{"formula": "tetragonal Sc2In3Al2N7", "sg": "I4mm", "xc": "r2SCAN-L", "theoretical band-gap energy [eV]": 0.26}
{"formula": "orthorhombic CdGeAs2 (cadmium germanium arsenide)", "sg": "Ama2", "xc": "DFT-HSE06", "theoretical band-gap energy [eV]": 0.00, "experimental value": "CdGeAs2 (phase not stated): band gap = 0.53 eV (crystalline state, from electrical measurements)"}
{"formula": "trigonal SrPbMgH6", "sg": "P3m1", "case": "shear strain of +1.2% between the [0001] and [1-100] directions", "xc": "DFT-HSE06", "theoretical band-gap energy [eV]": 2.18}
{"formula": "orthorhombic TiNbMo3Al3", "sg": "Pmm2", "case": "shear strain of +4.5% between the [100] and [001] directions", "xc": "rSCAN", "theoretical band-gap energy [eV]": 0.00}
{"formula": "tetragonal K3Cd2F7", "sg": "I4/mmm", "case": "using the K3Zn2F7 cell parameters", "xc": "LAK", "theoretical band-gap energy [eV]": 4.11}
{"formula": "cubic K3NaNb4O12", "sg": "Im-3m", "case": "-3.6% equibiaxial strain in (111), other strain components zero", "xc": "MVS", "theoretical band-gap energy [eV]": 2.20}
{"formula": "trigonal Ga8Se5S3", "sg": "P3m1", "case": "P = 2 GPa", "xc": "HSE06+D3", "theoretical band-gap energy [eV]": 1.84}
{"formula": "rhombohedral MgAl2GeO6", "sg": "R-3", "xc": "DFT-HSE06", "theoretical band-gap energy [eV]": 6.68}
{"formula": "Ag5Cu3", "sg": "Amm2", "case": "-1.6% uniaxial strain along [010]", "xc": "DFT-r2SCAN", "theoretical band-gap energy [eV]": 0.00}
{"formula": "trigonal BaPtBiO6", "sg": "P-31m", "xc": "TM", "theoretical band-gap energy [eV]": 0.00}
{"formula": "monoclinic Mg4MnCd3S4Te4", "sg": "Cm", "case": "uniaxial [010] strain of +4.5%", "xc": "PBEsol+DMFT", "theoretical band-gap energy [eV]": 1.78}
{"formula": "orthorhombic UAs2 (uranium diarsenide)", "sg": "Pnma", "xc": "v2-sregTM", "theoretical band-gap energy [eV]": 0.00, "experimental value": "UAs2 (P4/nmm): band gap = 0 eV (a metal, no gap)"}